First-principles data

tetragonal LaZnSbS [P4/nmm], Sr at the La position, 1 in 8; AM05; density of states within about 0.4 eV of the Fermi level 0.199 states/eV per atom
hexagonal molybdenum tantalum telluride (MoTaTe4) [P-6m2], neutral Mo-on-Ta antisite defect, 24-atom cell; SCAN (remark: doubtful: the cells may differ in a second way, such as a distortion that only some of them made, so their differences needn't come from the stated change); density of states within about 0.4 eV of the Fermi level 0.312 states/eV per atom
rhombohedral silver cobalt oxide [R-3m], (11-20) slab, 5.7 Å film; DFT (r2SCAN); electron affinity 4.28 eV
CrB-type calcium monosilicide [Cmcm], (001) slab, 3.9 Å film; DFT (PBEsol) (remark: doubtful: it includes the strain energy of another functional's geometry); surface energy 0.97 J/m²
monoclinic scandium indium aluminum nitride (ScIn2AlN4) [Cm], (010) slab, 6.8 Å film; DFT (r2SCAN); surface energy 1.59 J/m²
trigonal Ag-Al compound AgAl [P3m1], Au at the Ag position (site 1 of 4), 1 in 16; DFT (PBEsol); density of states within about 0.4 eV of the Fermi level 0.324 states/eV per atom
orthorhombic hafnium titanium carbide (Hf2TiC3) [Cmmm], (010) slab, 20.3 Å film; DFT (PBEsol); work function 4.28 eV
InAlO3 [C2/m], (100) surface, 12.8 Å film; DFT (PBE); electron affinity 4.22 eV
hexagonal Ni-Pt compound NiPt [P-6m2], (11-20) slab, 5.4 Å film; PET-OMat-S (machine-learned potential); surface energy 2.14 J/m²
CuAlTe2 [I-42d]; MS2; calculated smallest direct gap 1.419 eV [experiment: band gap 2.06 eV]
orthorhombic zirconium nickel germanide (ZrNiGe2) [Pmn2_1], (100) slab, 3.9 Å film; RPBE; work function 4.12 eV
full-Heusler LiIrGa2, (110) slab, 4.3 Å film; DFT (r2SCAN); calculated band gap 0.00 eV [experiment: bulk LiIrGa2 (Fm-3m): band gap 0 eV (a metal, no gap)]
zincblende cadmium oxide, (110) slab, 7.2 Å film; DFT (PBE); electron affinity 5.06 eV
tetragonal cobalt nickel silicide (Co2NiSi6) [I4/mmm], (100) slab, 7.5 Å film; DFT (LDA) (remark: doubtful: it includes the strain energy of another functional's geometry); surface energy 2.01 J/m²
trigonal tin dioxide [P3_221]; DFT (PBEsol); volume 16.4 Å³ per atom [experiment: SnO2 (P42/mnm): volume 11.97 Å³/atom (diffraction)]
monoclinic Ge2BiSbTe5 [Cm], (010) slab, 12.1 Å film; HSE06@PBE; ionization potential 4.86 eV